Benchmark for C6H7NO3S (P21/c)

Volume
- calculated, r²SCAN+rVV10: 9.16 Å³/atom
- experiment: 9.46 Å³/atom (120 K, diffraction)